DFT results

Calculations on Al2Cu (P-3m1) (+1.5% biaxial strain in the (11-20) plane) with PBEsol yield a volume of 14.6 Å³ per atom. Experimentally, unstrained Al2Cu (I4/mcm) has a volume of 14.96 Å³/atom (diffraction).
Calculations on tetragonal TeSe (No. 123) (uniaxial [110] strain of -2.25%) with PBEsol yield a density of states within about 0.2 eV of the Fermi level of 0.528 states/eV per atom and a mean Fermi velocity of 14.05 10⁵ m/s.
With r2SCAN, we obtain for monoclinic Si5Ge7 (No. 8) a calculated smallest direct gap of 0.456 eV.
With PET-MAD-S 1.6+D3(BJ) (machine-learned potential), we obtain for tetragonal Cu2CaO2 (No. 141) (under 10 GPa) a volume of 11.6 Å³ per atom.
With GLLB-SC, we obtain for trigonal Al2GaN3 (No. 156) (+1.5% equibiaxial strain in (10-10), other strain components zero) an electron effective mass of 0.26 electron masses.
With PBEsol, we obtain for orthorhombic Nb2Hf3Ti2C7 (No. 44) (under 10 GPa) a lattice constant a of 3.131 Å, a lattice constant b of 4.432 Å, a lattice constant c of 21.87 Å, a density of 9.862 g/cm³, a mean distance to the nearest neighbour of 2.187 Å and a shortest distance from Ti to its first shell of neighbours of 2.137 Å.
Calculations on tetragonal Ti2La2O5Te (No. 123) with MACE-MPA-0 (machine-learned potential) yield a volume of 16.0 Å³ per atom.
With r²SCAN+rVV10, we obtain for trigonal VWS2Te2 (No. 156) ((0001) biaxial strain, ε = +4.5%) a density of states at the Fermi level of 0.187 states/eV per atom, a spin polarisation near the Fermi level of 77.07 % and a largest spin moment on one atom of 1.115 μB.
With PBEsol, we obtain for orthorhombic NbTaTi2Si2Ge2 (No. 25) ((010) biaxial strain, ε = -1%) (remark: doubtful: it includes the strain energy of another functional's geometry) an energy relative to the unstrained cell of 0.665 meV/atom.
Calculations on trigonal Ge3S2Se (No. 164) with PBEsol yield an elastic constant C44 of 73.28 GPa, a Poisson's ratio (Hill average) of 0.204, a longitudinal speed of sound in a polycrystal of 5.255 km/s, a transverse speed of sound in a polycrystal of 3.203 km/s and an elastic Debye temperature of 389.2 K.
Calculations on triclinic VCrOF5 (No. 1) with PBE+U yield a volume of 13.2 Å³ per atom.
Calculations on rhombohedral Ge3Si7 (No. 160) (+3% equibiaxial strain in (0001), other strain components zero) with PBE yield a calculated smallest direct gap of 0.518 eV.
With HSE06@PBE, we obtain for monoclinic AgNa3H4O4 (No. 8) a calculated band gap of 2.78 eV.
Calculations on tetragonal YLaMgO4 (No. 107) with PBE yield a calculated smallest direct gap of 2.880 eV.
With AM05, we obtain for rhombohedral NbTiC2 (No. 166) a calculated band gap of 0.00 eV.
Calculations on hexagonal Fe3Zr2Ge (No. 194) (uniaxial [0001] strain of +3%) with PBE yield a density of states within about 0.4 eV of the Fermi level of 0.629 states/eV per atom, a spin polarisation near the Fermi level of -4.46 %, a largest spin moment on one atom of 1.835 μB, an energy relative to the unstrained cell of 9.344 meV/atom and a uniaxial stress, positive in tension of 6.600 GPa.
Calculations on ScAl3C3 (P63/mmc) (+1% uniaxial strain along [0001], other dimensions held) with HSE03 (remark: doubtful: the step to a band edge, which was taken from another method's bands, may not hold here) yield a calculated smallest direct gap of 2.172 eV.
With rVV10, we obtain for BN (P63/mmc) an electron effective mass of 0.56 electron masses.
With PBE+D3(BJ), we obtain for hexagonal Mo3WS8 (No. 187) (uniaxial [11-20] strain of -1.5%) a mean transverse strain of 0.257 %.
Calculations on hexagonal In2ScP2As (No. 187) with PBE+D3(BJ) yield a volume of 27.2 Å³ per atom.
With HSE06@PBE, we obtain for a 2D form of GaSbBr6 a calculated smallest direct gap of 3.039 eV.
Calculations on orthorhombic WTaSi4 (No. 65) with r²SCAN+rVV10 yield a density of states within about 0.2 eV of the Fermi level of 0.226 states/eV per atom.
With r2SCAN, we obtain for monoclinic AlSc2YN4 (No. 8) ((100) biaxial strain, ε = +0.75%) a lattice constant a of 10.49 Å, a lattice constant b of 3.187 Å, a lattice constant c of 5.693 Å, a density of 4.619 g/cm³, a mean distance to the nearest neighbour of 2.145 Å and a shortest distance from Al to its first shell of neighbours of 2.018 Å.
With PBE, we obtain for monoclinic Ni3PtGe2Si2 (No. 6) (under 1.5 GPa) a volume of 13.7 Å³ per atom.
Calculations on YInGa2O6 (Cm) with PBE (remark: doubtful) yield a hole mass (harmonic mean over directions) of 1.491 m_e.
With r2SCAN, we obtain for orthorhombic PtTiSiGe (No. 31) (uniaxial [100] strain of +2%) a volume of 16.0 Å³ per atom.
Calculations on SnSi7C8 (P3m1) with PBEsol (remark: without LO-TO splitting) yield a highest zone-center phonon of 940 cm⁻¹.
Calculations on zinc-blende SiGe (F-43m) with GW (G0W0@PBE) yield a calculated band gap of 1.06 eV. Experiment gives Si0.5Ge0.5 (alloy, amorphous) an optical gap of 1.45 eV (film, hydrogenated a-Si,Ge:H, about 50 at.% Ge, glow discharge, Tauc plot).
With PBEsol, we obtain for monoclinic Al4As3Sb (No. 8) a volume of 24.4 Å³ per atom.
With PBE, we obtain for orthorhombic InBAsP (No. 31) (remark: doubtful: the gap is so narrow that the bands may be inverted) a hole mass (harmonic mean over directions) of 0.202 m_e.
With rVV10, we obtain for Pb2Si4CGe5 (P3m1) (at 4.5 GPa) a volume of 21.0 Å³ per atom.
Calculations on MgZn3S2Se2 (P3m1) (+3% uniaxial strain along [1-100], other dimensions held) with PBEsol yield an electron effective mass of 0.14 electron masses.